When Zn3Mo2O9 (P21/m) is measured, the volume is 14.68 Å³/atom (diffraction). Calculations on Zn3Mo2O9 (space group P21/m) with r2SCAN yield a volume of 14.6 Å³/atom. With r2SCAN, we obtain for ordered GeTe₀.₅Se₀.₅ (space group P2/m, #10) a volume of 27.6 Å³/atom. Calculations on W₂ReRh₃ intermetallic (space group P2/c, #13) with r2SCAN yield a volume of 14.4 Å³/atom. Calculations on yttrium bismuth rhodium selenide (Y₁₂Bi₃RhSe₈) (space group C2/m, #12) with r2SCAN yield a volume of 26.0 Å³/atom. Calculations on Zr5ZnSn3 (space group P63/mcm) with r2SCAN yield a volume of 21.3 Å³/atom. Calculations on cobalt zinc boride (Co₅ZnB₂) (space group I4/mcm, #140) with r2SCAN yield a volume of 9.6 Å³/atom. With r²SCAN+rVV10, we obtain for K2Sc9Te10 (space group P-3m1) a volume of 28.4 Å³/atom. Calculations on BaCu₆Al₅ intermetallic (space group I-42d, #122) with r2SCAN yield a volume of 15.5 Å³/atom. With r²SCAN+rVV10, we obtain for PdRuIr2Te8 (space group P-1) a volume of 22.9 Å³/atom. With r2SCAN, we obtain for cesium copper hafnium sulfide (CsCuHfS₃) (space group Cmcm, #63) a volume of 23.8 Å³/atom. With HSEsol, we obtain for silver cadmium indium selenide (AgCd₂InSe₄) (space group I-42m, #121) a volume of 27.5 Å³/atom. With r²SCAN+rVV10, we obtain for MgZnSe2 (space group Pna21) a volume of 24.2 Å³/atom.